First-principles data

mBJ run on Hf5SiN8 [I-4] finished: conduction-band effective mass = 1.08 m_0
GW (G0W0 from PBEsol) run on Li3Sb [Fm-3m], -2.4% biaxial strain in the (111) plane finished: calculated smallest valence-to-conduction band gap at the same k-point = 3.161 eV; vs expt.: Li3Sb (Fm-3m): smallest direct gap 3.1 eV (film, optical)
vdW-DF-cx run on Ru2BiTiO6 [#146], +1% biaxial strain in the (11-20) plane finished: magnetic moment = 0.09 Bohr magnetons per atom
AM05 run on PbZn4Se5 [R3m] (remark: doubtful: it includes the strain energy of another functional's geometry) finished: formation energy per atom = -0.56 eV atom⁻¹
PBEsol run on LaYRu6Si4 [Pmmm], -2% biaxial strain in the (010) plane finished: longest center-to-vertex distance in the Si coordination polyhedron = 2.406 angstrom, lattice strain perpendicular to the (010) planes = 1.896 %
r2SCAN run on ZnFe11O16 [#115] finished: largest atomic spin magnetic moment = 4.120 μ_B
HSE06 run on PbO, sheet, +6% uniaxial strain in its plane, at right angles to a shortest lattice vector finished: calculated smallest valence-to-conduction band gap at the same k-point = 3.465 eV
PBEsol run on GaIn2AlAs4 [#111] (remark: without LO-TO splitting) finished: ω_max(Γ) = 335 cm^-1
B3PW91 run on lonsdaleite (C) finished: calculated E_gap = 5.25 eV; vs expt.: C (diamond, Fd-3m): band gap 5.48 eV (0 K)
PET-OMAD-S (machine-learned potential) run on Al3As2Sb [#156], on the lattice of Ga3As2Sb finished: Voigt–Reuss–Hill shear modulus = 32.31 GPa, E_Hill = 82.73 GPa, elastic stiffness c11 = 109.4 GPa, elastic stiffness c12 = 40.59 GPa, elastic stiffness c13 = 35.39 GPa, elastic stiffness c33 = 123.2 GPa
PBE0@PBE run on Li4GeO4 [#2], on the lattice of Li4SiO4 finished: calculated smallest valence-to-conduction band gap at the same k-point = 6.816 eV
r2SCAN run on Ru2Ti4CN [#164] finished: crystal density = 7.003 g/cc, mean nearest-neighbor separation = 2.240 angstrom, a-axis length = 2.963 angstrom, cell parameter along the c axis = 13.09 angstrom, mean bond length between the Ru site and its 12 nearest neighbours = 2.814 angstrom
LDA run on L12 Pt3Ag [Pm-3m], +1.5% biaxial strain in the (110) plane, other dimensions held (remark: doubtful) finished: average Fermi velocity = 3.976 10⁵ m/s
LDA run on CdH2O2 [P-3m1], +4.5% uniaxial strain along [11-20] finished: conduction-band effective mass = 0.30 m_0
SevenNet-0+D3(BJ) (machine-learned potential) run on GaSBr [#59], -2.4% uniaxial strain along [010] finished: cell volume per atom = 23.4 Å³/atom
PBE+D3(BJ) run on rock-salt GaAs [#225] finished: density of states within about 0.2 eV of the Fermi energy = 0.550 states/eV per atom, average Fermi velocity = 9.550 10⁵ m/s
LDA run on Ge2InGaTe5 [#156], at 3 GPa finished: density of states at the Fermi energy = 0.378 states/eV per atom
PBE+U run on CrCu2SiO5 [#129] finished: largest atomic spin magnetic moment = 2.900 μ_B
PBE run on MnLaSi2 [#63], +2% biaxial strain in the (010) plane, other dimensions held finished: magnetic moment = 0.48 Bohr magnetons per atom; vs expt.: MnLaSi2 (Cmcm): net moment 0.45 μB/atom (extrapolated to infinite field, at 4.2 K, by magnetic measurements, on a polycrystal)
PET-OMat-S (machine-learned potential) run on NbZrSi2 [#47] finished: Voigt–Reuss–Hill shear modulus = 54.09 GPa, E_Hill = 143.3 GPa, Poisson's ratio νH in the Hill approximation = 0.325, aggregate compressional wave velocity VP = 5.976 km s⁻¹, transverse acoustic velocity vT in polycrystalline form = 3.042 km s⁻¹, ΘD (elastic) = 394.2 K
LDA run on Be2RbBO3F2 [#155], -2% uniaxial strain along [0001] finished: hole conductivity effective mass (directional harmonic mean) = 2.551 m_0
PBEsol run on rock-salt SnS [#225] finished: cell volume per atom = 23.6 Å³/atom; vs expt.: volume 24.39 Å³/atom (diffraction)
PBEsol run on Lu2LaAlO6 [I4/m] finished: cell volume per atom = 12.9 Å³/atom
PBE+D3(BJ) run on TiSeTe [#160] finished: calculated E_gap = 0.00 eV